Calculated properties

[DFT-PBEsol] Co1 Cu1 Ni1 O4 (Imma), neutral cobalt monovacancy, 28-atom cell: largest spin moment on one atom = 0.554 μB
[DFT-r2SCAN] tetragonal KMnF3 (I4/mcm) (remark: not the ground state): largest spin moment on one atom = 4.622 μB [experimental value: KMnF3 (Pnma): ordered moment 4.8 μB (for Mn, 10 K, neutron powder diffraction)]
[DFT-PBEsol] CaFeSn3 (I4mm), (100) surface, 9.4 Å film (remark: doubtful: the cells may differ in a second way, such as a distortion that only some of them made, so their differences needn't come from the stated change): largest spin moment on one atom = 1.684 μB
[DFT-r2SCAN] F6 Mn2 Sr1 (P-31m), (10-11) face, 3.5 Å film (remark: doubtful: the result may have an error that comes from the set-up or the analysis): largest spin moment on one atom = 4.304 μB
[TASK] Cd6 Cl17 K6 O1 (C2): largest spin moment on one atom = 0.803 μB
[DFT-PBEsol] NaVF4 (P21/c): largest spin moment on one atom = 1.584 μB
[DFT-HSE06] Hf2 Nb1 O8 Sc1 (C2), fluorine incorporated on the oxygen sublattice (4-fold site), 1 in 16 (remark: doubtful: the result may have an error that comes from the set-up or the analysis): largest spin moment on one atom = 0.557 μB
[LDA+U] Ni1 O5 Ti2 (Cmcm), (001) face, 9.8 Å film: largest spin moment on one atom = 1.703 μB
[DFT-r2SCAN] Ca3ZnMnO6 (R-3c) (remark: not the ground state): largest spin moment on one atom = 2.610 μB [experimental value: ordered moment 2.43 μB (for Mn, neutron powder diffraction)]
[DFT-r2SCAN] Ba3 O9 Sc2 W1 (P-3m1), neutral barium monovacancy (site 1 of 2), 30-atom cell: largest spin moment on one atom = 0.403 μB
[DFT-HSE06] Ag2 Fe1 S3 Se1 Sn1 (Pmn2_1) (remark: not the ground state): largest spin moment on one atom = 3.443 μB
[HSE03] Ba2 S4 V1 (P2_1/m): largest spin moment on one atom = 0.939 μB
[HISS] Fe8 Ni1 Y3 (R-3m), neutral nickel-on-iron antisite defect (7-fold site), 36-atom cell: largest spin moment on one atom = 3.029 μB
[HISS] Co5 Ga4 Mg1 (P4/mmm), (110) face, 8.1 Å film (remark: doubtful): largest spin moment on one atom = 1.862 μB
[DFT-HSE06] NpAsTe (P4/nmm): largest spin moment on one atom = 3.435 μB
[MS-B86bl] Ca3 Cr1 N3 (Cmcm), (001) face, 12.5 Å film: largest spin moment on one atom = 0.856 μB
[DFT-HSE06] Fe1 La1 O3 (R-3c), (11-20) face, 8.2 Å film: largest spin moment on one atom = 3.943 μB
[optB88-vdW] As1 In2 P1 (Pmm2), neutral indium monovacancy (site 3 of 5), 32-atom cell: largest spin moment on one atom = 0.233 μB
[DFT-PBEsol] Mg3 O4 V1 (Cmmm): largest spin moment on one atom = 2.121 μB
[DFT-r2SCAN] MoWIn2O8 (P-1) (remark: doubtful: two programs disagree under PBEsol): largest spin moment on one atom = 1.565 μB
[DFT-r2SCAN] Fe1 Li1 O3 (P1) (remark: not the ground state): largest spin moment on one atom = 2.344 μB
[DFT-r2SCAN] F6 Li1 Os1 (R-3): largest spin moment on one atom = 1.676 μB
[DFT (LDA)] Co1 F5 Y1 (C2/c): largest spin moment on one atom = 2.613 μB
[TASK] Mn1 O6 Sr1 Te1 (P312): largest spin moment on one atom = 3.084 μB
[r2SCAN+rVV10] L10 CoPt, arsenic incorporated on the cobalt sublattice, 1 in 16: largest spin moment on one atom = 2.211 μB
[DFT-PBEsol] F6 Mn1 Pt1 (R-3), (10-10) face, 6.0 Å film (remark: not the ground state): largest spin moment on one atom = 3.782 μB
[DFT-r2SCAN] MoGe2O6 (C2/c): largest spin moment on one atom = 1.207 μB
[rVV10] Al1 Mn1 Si1 (I4mm), (110) face, 6.4 Å film: largest spin moment on one atom = 1.849 μB
[r2SCAN+rVV10] Cs2 Mn1 O4 Rb1 (Imm2), (100) face, 6.3 Å film: largest spin moment on one atom = 1.523 μB
[SCAN] GaAl5PAs5 (R3), neutral As vacancy (site 1 of 3), 24-atom cell: largest spin moment on one atom = 0.078 μB
[DFT-r2SCAN] Ba2 Bi1 Fe1 O6 (Fm-3m), (110) face, 5.8 Å film (remark: not the ground state): largest spin moment on one atom = 2.184 μB
[DFT-PBEsol] F6 Rb1 Ru1, slab model of the (11-20) surface, about 8 Å thick: largest spin moment on one atom = 1.707 μB